CHGNet 0.3.0 (machine-learned potential) predicts that TiBiAl2O6 in R3, no. 146 has a bulk modulus of 106 GPa.

DFT-LDA gives NaTmO2 in I4_1/amd, no. 141 (biaxially strained by +3% in the (001) plane) a magnetic moment of 0.50 μB per atom.

optB88-vdW predicts that MnFeSe2 in P-3m1, no. 164 (-0.8% strain applied along the [0001] axis) (remark: doubtful) has a density of states within about 0.2 eV of the Fermi level of 0.422 states/eV per atom and a spin polarisation near the Fermi level of 27.87 %.

HSE06 hybrid DFT predicts that Janus SnSSe (biaxially strained by +0.5% in the (0001) plane) has a calculated band gap of 1.33 eV. Measurements on SnSSe (alloy, P-3m1) find a band gap of 1.59 eV (nanostructure, diffuse reflectance).

DFT (PBEsol) gives Ge5SiN8 in F-43m (+4.5% uniaxial strain along [111], other dimensions held) (remark: doubtful) a hole mass (harmonic mean over directions) of 1.070 m_e.

DFT (PBE) gives Mo3Cr3Si2 in R32, no. 155 (+1.5% strain applied along the [0001] axis) a calculated band gap of 0.00 eV.

GFN1-xTB (tight binding) predicts that β-Si3N4 (biaxially strained by +1.5% in the (0001) plane) has an energy relative to the unstrained cell of 6.435 meV/atom and a mean in-plane stress, positive in tension of 5.970 GPa.

revPBE predicts that rubidium-intercalated graphite (RbC8) (+2.4% strain applied along the [010] axis) (remark: doubtful) has a density of states within about 0.4 eV of the Fermi level of 0.184 states/eV per atom.

r2SCAN meta-GGA gives TaWMoN3 in R3, no. 146 (biaxially strained by +3% in the (0001) plane) an energy relative to the unstrained cell of 37.71 meV/atom and a mean in-plane stress, positive in tension of 18.61 GPa.

PW91 predicts that AlNb2 in P63/mmc has a volume of 17.3 Å³ per atom.

GW (G0W0 from PBE) predicts that Al2SSe2 in P3m1, no. 156 (P = 3 GPa) has a calculated smallest direct gap of 2.123 eV.

GW (G0W0 from PBE) predicts that sinoite (Si2N2O) (+1% strain applied along the [001] axis) has a calculated band gap of 7.00 eV.

HSE06@PBE gives a two-dimensional crystal of ordered InTe0.5Se0.5 (isotropic in-plane strain of +2%) (remark: doubtful) an electron affinity of 4.34 eV.

WC predicts that CsAlO2 in Fd-3m, no. 227 has a calculated smallest direct gap of 4.393 eV.

GFN1-xTB (tight binding) gives WMo2ReS8 in Pmm2, no. 25 (remark: doubtful: it relaxed to a cell whose proportions differ from the given one's by over 8%) a volume of 17.4 Å³ per atom.

PBE+U predicts that BaFeV2O7 in Pmn21 has a magnetic moment of 0.55 μB per atom.

rVV10 gives GeBi3SbTe7 in P3m1, no. 156 an elastic constant C13 of 25.12 GPa, an elastic constant C33 of 47.02 GPa and an elastic constant C44 of 28.75 GPa.

DFT (PBE) gives ordered Ga0.75Al0.25N in Cm, no. 8 (biaxially strained by +1% in the (100) plane) an electron effective mass of 0.19 electron masses.

PBE+D3 gives Ga3PAsSb in P3m1 a density of states within about 0.2 eV of the Fermi level of 0.034 states/eV per atom.

DFT-LDA gives ZrTi2VSi4 in Pmm2, no. 25 (P = 4 GPa) a volume of 14.3 Å³ per atom.

DFT-LDA gives BN in Fm-3m, no. 225 a volume of 5.2 Å³ per atom. In experiments on BN (F-43m), the volume is 5.91 Å³/atom (diffraction).

DFT (PBEsol) gives Mn2Fe2PdNi11 in Amm2, no. 38 (biaxially strained by +1% in the (100) plane) a lattice constant a of 3.483 Å, a lattice constant b of 14.30 Å, a lattice constant c of 7.144 Å, a density of 9.086 g/cm³, a mean distance to the nearest neighbour of 2.457 Å and a shortest distance from Fe to its first shell of neighbours of 2.446 Å.

DFT (PBE) gives ordered AlP0.875As0.125 in R3m, no. 160 (biaxially strained by +0.75% in the (0001) plane) a calculated smallest direct gap of 2.191 eV.

r2SCAN+rVV10 predicts that WMoTe4 in P-6m2 has a shear modulus (Hill average) of 31.05 GPa, a Young's modulus (Hill average) of 73.99 GPa, an elastic constant C11 of 134.0 GPa, an elastic constant C12 of 29.95 GPa and an elastic constant C13 of 11.28 GPa.

rev-vdW-DF2 gives ordered SnS0.375Se0.375Te0.25 in Pm, no. 6 (+1.5% strain applied along the [100] axis) a longest distance from Se to its first shell of neighbours of 2.820 Å and a mean transverse strain of -0.455 %.

DFT-LDA predicts that Sr2CuWO6 in Fm-3m, no. 225 has a density of states within about 0.2 eV of the Fermi level of 0.223 states/eV per atom, a spin polarisation near the Fermi level of -57.45 % and a largest spin moment on one atom of 0.618 μB. In experiments on Sr2CuWO6 (I4/m), the ordered moment is 0.57 μB (for Cu, 3 K, high-flux neutron powder diffraction).

PET-MAD-S 1.6 (machine-learned potential) gives GeHf5N8 in I-4 a formation energy of -1.46 eV per atom.

PET-MAD-S 1.6 (machine-learned potential) gives Sn2GePb in P-4m2 a volume of 33.6 Å³ per atom.

DFT-LDA gives LaAlO3 in P3m1, no. 156 a volume of 12.6 Å³ per atom. Experiment gives LaAlO3 (Pm-3m) a volume of 11.08 Å³/atom (diffraction).

PBE+D3 gives calcite-type NaNO3 (biaxially strained by -2.4% in the (0001) plane) an energy relative to the unstrained cell of 2.952 meV/atom and a mean in-plane stress, positive in tension of -1.573 GPa.

PET-OMat-S (machine-learned potential) predicts that ordered Zn0.75Hg0.25S0.5Se0.5 in Cm, no. 8 has a lowest optical phonon at the zone centre (negative if imaginary) of 26.65 cm⁻¹.

PBE+D3(BJ) gives ordered W0.5Mo0.5Se2 in P-6m2, no. 187 a volume of 19.8 Å³ per atom.